{"compound": "ordered ZnS0.5Se0.5", "space_group": "P-4m2", "system": "ε_biax = -1% in the (001) plane", "method": "DFT-LDA", "energy relative to the unstrained cell [meV/atom]": 1.284, "mean in-plane stress, positive in tension [GPa]": -0.951}
{"compound": "cubic CdS", "space_group": "F-43m", "system": "at 2 gigapascals", "method": "PET-OMAD-S (machine-learned potential)", "shear modulus (Hill average) [GPa]": 15.03, "Young's modulus (Hill average) [GPa]": 42.04, "elastic constant C11 [GPa]": 79.53, "elastic constant C12 [GPa]": 63.71, "elastic constant C44 [GPa]": 23.07, "Poisson's ratio (Hill average)": 0.398, "expt.": "CdS (P63mc) at ambient pressure: shear modulus 15 GPa, Young's modulus 42 GPa; CdS (hexagonal, P63mc) at ambient pressure: Poisson's ratio 0.38 (293 K, polycrystal average from single-crystal data)"}
{"compound": "GaAs", "system": "+4.5% (001) biaxial strain, out-of-plane dimension fixed", "method": "GFN1-xTB (tight binding)", "energy relative to the unstrained cell [meV/atom]": 33.59, "mean in-plane stress, positive in tension [GPa]": 4.520}
{"compound": "InN", "method": "PET-MAD-S 1.6+D3(BJ) (machine-learned potential)", "volume [Å³ per atom]": 15.4, "expt.": "volume 15.39 Å³/atom (diffraction)"}